Calculated properties

Ti3Nb (Pmmn, No. 59) / LAK (remark: doubtful: it includes the strain energy of another functional's geometry) / ΔEf 0.07 eV/atom
HfVSe4 (P-3m1, No. 164) / rMS-RPBEl / theoretical E_gap 0.00 eV
Zr6Si2BC (Amm2, No. 38), (2+2) SL / r²SCAN-L / DOS within ~0.4 eV of EF 0.690 states/eV per atom
NbPt2 (Immm, No. 71) / DFT (r2SCAN) / volume per atom 15.8 Å3/atom; vs expt.: volume = 15.60 Å³/atom (diffraction)
PbSeS (P2/m, No. 10), (1+1) SL / DFT (LDA) / median photon energy of the optical transitions 2.595 eV
sodium metagermanate (Na2GeO3) (Cmc2_1, No. 36) / DD-RSH-CAM / theoretical E_gap 7.45 eV
Ga6N3P2As (Pm, No. 6) / DFT (PBEsol) / DOS within ~0.4 eV of EF 0.039 states/eV per atom
ZrScAl (P3m1, No. 156), (2+2) SL / DFT (PBEsol) / volume per atom 20.3 Å3/atom
beta′-NbRu / hybrid DFT (HSE06) / theoretical E_gap 0.00 eV
CeAgOS (P4/nmm, No. 129) / MACE-MPA-0 (machine-learned potential) / bulk modulus B0 78 GPa
Ca2Co3Pb (R-3m, No. 166) / DFT (r2SCAN) (remark: doubtful: it includes the strain energy of another functional's geometry) / ΔEf 0.10 eV/atom
W2CoIr (Pmma, No. 51), (2+2) SL / DFT (r2SCAN) / calculated density 18.35 g/cm³ / average nearest-neighbor distance 2.630 Å / lattice parameter a 4.394 Å / lattice parameter b 10.79 Å / c lattice constant 4.726 Å / average distance between Ir and its 12 nearest neighbours 2.733 Å
CuPdAu2Ni2Sn4 (P3m1), 2 + 2 superlattice / DFT (PBEsol) / ΔEf -0.21 eV/atom
Cu5Au5Sn2 (P2_1, No. 4), (2+2) SL / DFT (r2SCAN) / ΔEf 0.01 eV/atom
Pd3Se (Cmcm) / DFT (PBEsol) / volume per atom 15.9 Å3/atom
Pb3SnSe2S2 (Pmm2, No. 25), (2+2) SL / DFT (r2SCAN) / ΔEf -0.60 eV/atom
Mn2Mo2Fe (P4/m, No. 83), (1+1) SL / rMS-RPBEl / theoretical E_gap 0.00 eV
Au2InSn (P-3m1, No. 164), (2+2) SL / DFT (PBEsol) / DOS within ~0.4 eV of EF 0.344 states/eV per atom
Pd2AgZn (P4/mmm, No. 123) / SOGGA11 / volume per atom 15.8 Å3/atom
ordered Mg0.5Zn0.5S (P3m1, No. 156), (1+1) SL / r²SCAN+rVV10 / volume per atom 20.9 Å3/atom
dititanium carbide (Ti2C) (Fd-3m, No. 227) / DFT (r2SCAN) / lattice parameter a 8.628 Å / calculated density 4.457 g/cm³ / average nearest-neighbor distance 2.105 Å / average distance between Ti and its 3 nearest neighbours 2.105 Å; vs expt.: a = 8.6 Å (ordered carbon vacancies, 33 at.% C)
CrB-type YGe (Cmcm, No. 63) / vdW-DF-C09 / DOS within ~0.4 eV of EF 0.525 states/eV per atom
K2TaNbO6 (R3m, No. 160), (2+2) SL / DFT (r2SCAN) / effective mass of electrons 0.58 m0
CaTlSCl, sheet, parallel bilayer, Tl-on-Cl stacking / r²SCAN+rVV10 / lattice parameter a 4.031 Å / average nearest-neighbor distance 2.804 Å / distance between the outermost atomic planes 13.54 Å / center-to-center interlayer distance 8.726 Å
BGe2As (I-42d, No. 122) / DFT (PBEsol) / theoretical E_gap 0.00 eV
hafnium diantimonide (HfSb2) (P4/nmm, No. 129) / hybrid DFT (HSE06) / ΔEf -0.45 eV/atom
Y2Ir3Ga (R-3m, No. 166) / MACE-MPA-0 (machine-learned potential) / ΔEf -0.83 eV/atom
Zr2Mn2GaGeC2 (P3m1, No. 156), (2+2) SL / PET-OMat-S (machine-learned potential) / Voigt–Reuss–Hill shear modulus 77.58 GPa / polycrystalline Young's modulus (Hill) 195.8 GPa / Poisson's ratio (Voigt–Reuss–Hill average) 0.262 / speed of sound (longitudinal, polycrystalline) 5.922 km/s / polycrystalline transverse sound velocity 3.362 km/s / elastic-constant Debye temperature TD 463.1 K
Zr3Au2In (P4/mmm, No. 123) / PET-MAD-S 1.6 (machine-learned potential) / volume per atom 20.4 Å3/atom
Zr2PtCo3Si2Ge2 (Pm), 2 + 2 superlattice / DFT (LDA) (remark: doubtful: it includes the strain energy of another functional's geometry) / ΔEf -0.78 eV/atom
Y2Si3Ge3 (Amm2), 1 + 1 superlattice / N12 / ΔEf -0.49 eV/atom
TaNbCrMoC2 (P3m1), 1 + 1 superlattice / PET-OMat-S (machine-learned potential) / volume per atom 12.7 Å3/atom